DFT results

cubic SrHfO₃ (space group No. 221), on the lattice of SrTiO3; HSEsol; calculated band-gap energy: 5.46 eV [experiment: unstrained SrHfO3 (cubic perovskite, Pm-3m): band gap = 6.1 eV]
h-BN (space group No. 194); GFN1-xTB (tight binding); calculated band-gap energy: 3.35 eV [experiment: band gap = 6.1 eV (h-BN)]
ZrSnSe4, sheet, +0.75% biaxial strain in its plane; DFT (PBEsol); calculated band-gap energy: 0.00 eV
SnS₂, two-dimensional crystal, +0.8% uniaxial strain along a shortest lattice vector; GLLB-SC; calculated band-gap energy: 2.75 eV
trigonal ZnSiN₂ (space group No. 156), +1% uniaxial strain along [0001]; DFT (PBE); calculated band-gap energy: 0.59 eV
rhombohedral ScBPAs (space group No. 160); HSEsol+SOC; calculated band-gap energy: 0.75 eV
zincblende GaAs; HSE06+D3(BJ); calculated band-gap energy: 1.03 eV [experiment: band gap = 1.42 eV (zincblende, 297 K, earlier measurement quoted from literature)]
CdZnSSe (space group Pmm2), -1.6% biaxial strain in the (001) plane; HSE06@PBE; calculated band-gap energy: 1.74 eV [experiment: Cd0.5Zn0.5S0.5Se0.5 (wurtzite, P63mc): band gap = 2.45 eV (film, 300 K, optical transmission)]